First-principles data

At the HSE06+D3(BJ) level, a 2D slab of 1T''-VTe$_{2}$ (2-layer slab) (remark: doubtful) shows a work function Φ of 4.95 eV. As measured, VTe2 (P-3m1) has a work function of 4.7 eV (film, 1 layer, (001) face, 300 K, synchrotron photoemission).

According to N12, a (100)-oriented film of PdNi$_{4}$ (~7 Å slab cut parallel to {211} of the cubic parent structure, with Fe occupying the outermost Ni sites) has a work function Φ of 4.08 eV.

According to PBEsol, the (110) surface plane of Au$_{8}$Ag$_{3}$In$_{2}$ (Cmmm) (film thickness 14.0 Å) has a work function Φ of 4.70 eV.

At the HSE06 level, the (11$\bar{2}$0) surface plane of Zr$_{3}$N (R$\bar{3}$c) (film thickness 14.0 Å) shows a work function Φ of 3.03 eV.

According to HISS, the (001) surface of Ti2Fe3Pt4 (C2/m) (15.3 Å film) (remark: doubtful) has a work function Φ of 4.22 eV.

At the HSE06 level, a (10$\bar{1}$0)-oriented film of MgLaCu$_{2}$ (with a thickness of about 8 Å) shows a work function Φ of 2.96 eV.

According to r²SCAN, a (100)-oriented film of Ca$_{3}$Mg$_{2}$Zn$_{2}$ (slab thickness of about 11 Å, indexed in the ordered cell, Mg atoms nearest the surface replaced with Cd) has a work function Φ of 3.26 eV.

At the HISS level, the (11-20) surface of Pt2NiCuAl6 (P3m1) (8.3 Å film) shows a work function Φ of 4.91 eV.

According to r²SCAN, the (111) surface plane of L12 Fe$_{3}$Ni (Pm$\bar{3}$m) (film thickness 4.0 Å) has a work function Φ of 4.83 eV.

At the TASK level, the (110) surface plane of Mg$_{3}$PtAu$_{2}$ (P4/mmm) (film thickness 11.2 Å) shows a work function Φ of 3.63 eV.

According to AM05, a (100)-oriented film of RuRh$_{3}$ (≈8 Å thick, Ru → Co substitution at the outermost Ru sites) has a work function Φ of 4.76 eV.

According to PBEsol, a (001)-oriented film of Mg$_{3}$PdIn (slab thickness of about 9 Å, indexed in the ordered cell, In atoms nearest the surface replaced with Sn) (remark: doubtful) has a work function Φ of 4.07 eV.

According to HSE06, the (100) surface plane of Cs$_{3}$PtO$_{4}$ (I4/mmm) (film thickness 10.1 Å) has a work function Φ of 4.60 eV.

At the r²SCAN level, the (10$\bar{1}$0) surface plane of Mg$_{3}$Ir$_{2}$PdIn$_{3}$ (P$\bar{6}$2m) (film thickness 13.3 Å) shows a work function Φ of 4.13 eV.

According to optB88-vdW, the (010) surface of V5Mo (C2/m) (8.5 Å film) has a work function Φ of 4.77 eV.

At the HSE06 level, the (001) surface plane of Y$_{2}$PtSi (P2$_{1}$/m) (film thickness 21.9 Å) shows a work function Φ of 2.29 eV.